First-principles data

Crystal & Space group & System & Method & Result & expt. \\
\hline
cubic BaTiO3 & Pm-3m & +1% biaxial strain in the (111) plane & GGA-PBE & cell length a 4.050 angstrom; ρ$_{calc}$ 5.832 g/cm^3; average nearest-neighbor distance 2.190 angstrom; shortest Ti–neighbor distance in the first coordination shell 2.025 angstrom; distance from Ti to its farthest first-shell neighbor 2.025 angstrom; out-of-plane strain normal to (111) -0.502 % & unstrained BaTiO3 (cubic perovskite, Pm-3m): a = 3.996 Å; unstrained BaTiO3 (cubic, Pm-3m): density = 6.02 g/cm³ \\
AgZnF$_3$ & Cmcm & pressurized to 16 GPa & GGA-PBE & cell length a 2.970 angstrom; b-axis lattice constant 9.853 angstrom; c 7.651 angstrom; ρ$_{calc}$ 6.829 g/cm^3; average nearest-neighbor distance 2.090 angstrom; ⟨d⟩ from the Ag site to its 6 NNs 2.471 angstrom & - \\
wurtzite AlSb & - & - & GGA-PBE & cell length a 4.394 angstrom; c 7.236 angstrom; ρ$_{calc}$ 4.083 g/cm^3; average nearest-neighbor distance 2.696 angstrom & AlSb (cubic, F-43m): density = 4.26 g/cm³ (298 K) \\
ordered TiW$_{0.5}$Mo$_{0.5}$Te$_4$ & P$\bar{6}$m2 & - & rev-vdW-DF2 & cell length a 3.637 angstrom; c 27.58 angstrom; ρ$_{calc}$ 7.337 g/cm^3; average nearest-neighbor distance 2.762 angstrom; shortest Ti–neighbor distance in the first coordination shell 2.767 angstrom; distance from Ti to its farthest first-shell neighbor 2.768 angstrom & - \\
CaNi$_4$Sb$_{12}$ & Im$\bar{3}$ & - & GGA-PBE & cell length a 9.315 angstrom & - \\
NbCr$_2$Si$_6$ & C222 & -2% (001) biaxial strain & GGA-PBE & cell length a 4.517 angstrom; b-axis lattice constant 7.725 angstrom; c 6.491 angstrom; ρ$_{calc}$ 5.358 g/cm^3; average nearest-neighbor distance 2.486 angstrom; shortest Cr–neighbor distance in the first coordination shell 2.454 angstrom & - \\
CrNiSe$_2$ & P$\bar{3}$m1 & pressurized to 2.5 GPa & GGA-PBEsol & cell length a 3.564 angstrom; c 5.514 angstrom; ρ$_{calc}$ 7.354 g/cm^3; average nearest-neighbor distance 2.467 angstrom & - \\
RuNiSi4 & R-3m & - & GGA-PBEsol & cell length a 3.866 angstrom; c 19.42 angstrom; ρ$_{calc}$ 5.391 g/cm^3; average nearest-neighbor distance 2.355 angstrom; shortest Ru–neighbor distance in the first coordination shell 2.410 angstrom; distance from Ru to its farthest first-shell neighbor 2.448 angstrom & - \\
La$_2$AgGa & P4/mmm & pressurized to 6 GPa & GGA-PBEsol & cell length a 3.530 angstrom; c 7.610 angstrom; ρ$_{calc}$ 7.976 g/cm^3; average nearest-neighbor distance 3.123 angstrom & - \\
TiHf$_2$NbSi$_4$ & Pmmm & - & GGA-PBEsol & cell length a 3.709 angstrom; b-axis lattice constant 4.539 angstrom; c 7.550 angstrom; ρ$_{calc}$ 7.971 g/cm^3; average nearest-neighbor distance 2.619 angstrom; shortest Ti–neighbor distance in the first coordination shell 2.579 angstrom & - \\
TlGaTi$_2$S$_6$ & Pmm2 & uniaxially strained by -1% along [100] & GGA-PBEsol & cell length a 4.736 angstrom; b-axis lattice constant 9.434 angstrom; c 5.092 angstrom; ρ$_{calc}$ 4.104 g/cm^3; average nearest-neighbor distance 2.329 angstrom; shortest Ti–neighbor distance in the first coordination shell 2.127 angstrom & - \\
Si4C & Cm & +1% biaxial strain in the (0001) plane & r2SCAN meta-GGA & cell length a 6.178 angstrom; b-axis lattice constant 3.564 angstrom; c 14.84 angstrom; ρ$_{calc}$ 2.552 g/cm^3; average nearest-neighbor distance 2.100 angstrom; shortest C–neighbor distance in the first coordination shell 1.882 angstrom & - \\
KI & Pm-3m & - & GGA-PBEsol & cell length a 4.228 angstrom; ρ$_{calc}$ 3.648 g/cm^3; average nearest-neighbor distance 3.661 angstrom & KI (Fm-3m): density = 3.13 g/cm³ (theoretical density) \\
ordered Mg$_{0.5}$Zn$_{0.25}$Cd$_{0.25}$O & P$\bar{4}$m2 & uniaxially strained by -1% along [110] & GGA-PBEsol & cell length a 3.310 angstrom; c 9.373 angstrom; ρ$_{calc}$ 4.697 g/cm^3; average nearest-neighbor distance 2.003 angstrom; shortest O–neighbor distance in the first coordination shell 1.975 angstrom; distance from O to its farthest first-shell neighbor 2.188 angstrom & - \\
GeSi$_2$C$_3$ & P3m1 & - & rev-vdW-DF2 & cell length a 2.776 angstrom; c 10.41 angstrom; ρ$_{calc}$ 3.941 g/cm^3; average nearest-neighbor distance 1.834 angstrom & - \\
Sn2Si2S4TeSe3 & - & sheet & GGA-PBE & cell length a 7.092 angstrom; b-axis lattice constant 12.86 angstrom; average nearest-neighbor distance 2.462 angstrom; geometric thickness (center to center of the outermost atoms) 3.268 angstrom & - \\
ZrCuSi$_2$ & P4/nmm & -2% (001) biaxial strain & r2SCAN meta-GGA & cell length a 3.614 angstrom; c 9.284 angstrom; ρ$_{calc}$ 5.778 g/cm^3; average nearest-neighbor distance 2.508 angstrom; shortest Cu–neighbor distance in the first coordination shell 2.377 angstrom; distance from Cu to its farthest first-shell neighbor 2.555 angstrom & - \\
TaSbO$_5$ & I4mm & pressurized to 9 GPa & GGA-PBEsol & cell length a 5.268 angstrom; c 8.727 angstrom; ρ$_{calc}$ 5.247 g/cm^3; average nearest-neighbor distance 1.866 angstrom; shortest O–neighbor distance in the first coordination shell 1.809 angstrom; distance from O to its farthest first-shell neighbor 1.897 angstrom & - \\
NaMoSO & R3m & - & r2SCAN meta-GGA & cell length a 3.101 angstrom; c 19.65 angstrom; ρ$_{calc}$ 5.085 g/cm^3; average nearest-neighbor distance 2.280 angstrom; shortest Mo–neighbor distance in the first coordination shell 2.230 angstrom; distance from Mo to its farthest first-shell neighbor 2.380 angstrom & - \\
Si$_2$CGe & R3m & +0.5% (0001) biaxial strain & GGA-PBE & cell length a 3.476 angstrom; c 17.81 angstrom; ρ$_{calc}$ 3.764 g/cm^3; average nearest-neighbor distance 2.048 angstrom; shortest C–neighbor distance in the first coordination shell 1.915 angstrom; distance from C to its farthest first-shell neighbor 2.078 angstrom & - \\
Ge$_2$BiSbTe$_5$ & Cm & - & GGA-PBEsol & cell length a 13.44 angstrom; b-axis lattice constant 6.041 angstrom; c 9.470 angstrom; ρ$_{calc}$ 6.748 g/cm^3; average nearest-neighbor distance 2.852 angstrom; conventional unit cell angle β 134.5 degrees & - \\
Sn$_4$CuAu$_3$ & P$\bar{3}$m1 & +2% (0001) biaxial strain & GGA-PBE & cell length a 4.446 angstrom; c 10.87 angstrom; ρ$_{calc}$ 10.07 g/cm^3; average nearest-neighbor distance 2.771 angstrom; shortest Sn–neighbor distance in the first coordination shell 2.839 angstrom; distance from Sn to its farthest first-shell neighbor 2.941 angstrom & - \\
InGaAlN$_3$ & Cc & - & GGA-PBEsol & cell length a 9.831 angstrom; b-axis lattice constant 5.660 angstrom; c 5.274 angstrom; ρ$_{calc}$ 5.738 g/cm^3; average nearest-neighbor distance 1.944 angstrom; conventional unit cell angle β 90.10 degrees & - \\
TaNb$_2$Co$_8$Ni & Pmm2 & - & GGA-PBE & cell length a 3.628 angstrom; b-axis lattice constant 3.655 angstrom; c 10.96 angstrom; ρ$_{calc}$ 10.25 g/cm^3; average nearest-neighbor distance 2.564 angstrom & - \\
KAlO$_2$ & Fd$\bar{3}$m & - & GGA-PBEsol & cell length a 8.009 angstrom; ρ$_{calc}$ 2.536 g/cm^3; average nearest-neighbor distance 2.131 angstrom & a = 7.69 Å (cubic, high-cristobalite related) \\
InGaS3 & C2/m & -2% biaxial strain in the (100) plane & GGA-PBE & cell length a 17.77 angstrom; b-axis lattice constant 3.722 angstrom; c 7.076 angstrom; ρ$_{calc}$ 4.056 g/cm^3; average nearest-neighbor distance 2.353 angstrom; shortest Ga–neighbor distance in the first coordination shell 2.289 angstrom & - \\
PdPtCo$_2$O$_4$ & P2/m & - & GGA-PBE & cell length a 4.957 angstrom; b-axis lattice constant 2.852 angstrom; c 6.185 angstrom; ρ$_{calc}$ 9.527 g/cm^3; average nearest-neighbor distance 1.936 angstrom; conventional unit cell angle β 105.5 degrees & - \\
chalcopyrite CuAlS$_2$ & - & uniaxially strained by -2% along [001] & GGA-PBE & cell length a 5.391 angstrom; c 10.36 angstrom; ρ$_{calc}$ 3.412 g/cm^3; average nearest-neighbor distance 2.293 angstrom; shortest Al–neighbor distance in the first coordination shell 2.281 angstrom; distance from Al to its farthest first-shell neighbor 2.281 angstrom & unstrained CuAlS2 (I-42d): density = 3.45 g/cm³; unstrained CuAlS2 (chalcopyrite, I-42d): a = 5.323, c = 10.44 Å (298 K) \\
In$_2$SbI & P6$_3$mc & +2% (0001) biaxial strain & PBE+D3(BJ) & cell length a 4.685 angstrom; c 17.31 angstrom; ρ$_{calc}$ 4.829 g/cm^3; average nearest-neighbor distance 2.952 angstrom; shortest I–neighbor distance in the first coordination shell 3.159 angstrom; distance from I to its farthest first-shell neighbor 3.159 angstrom & - \\
fluorite RuO$_2$ & - & pressurized to 6 GPa & GGA-PBEsol & cell length a 4.741 angstrom; ρ$_{calc}$ 8.295 g/cm^3; average nearest-neighbor distance 2.053 angstrom; ⟨d⟩ from the Ru site to its 8 NNs 2.053 angstrom & RuO2 (rutile, P42/mnm) at ambient pressure: density = 6.97 g/cm³ \\
RuCo$_3$NiSi$_{10}$ & Cm & pressurized to 12 GPa & r2SCAN meta-GGA & cell length a 12.38 angstrom; b-axis lattice constant 3.695 angstrom; c 9.180 angstrom; ρ$_{calc}$ 5.542 g/cm^3; average nearest-neighbor distance 2.262 angstrom; shortest Si–neighbor distance in the first coordination shell 2.237 angstrom & - \\
cubic PbF$_2$ & - & - & GGA-PBE & cell length a 6.001 angstrom; ρ$_{calc}$ 7.537 g/cm^3; average nearest-neighbor distance 2.598 angstrom; shortest F–neighbor distance in the first coordination shell 2.598 angstrom; distance from F to its farthest first-shell neighbor 2.598 angstrom & a = 5.94 Å, density = 7.77 g/cm³ (β, fluorite) \\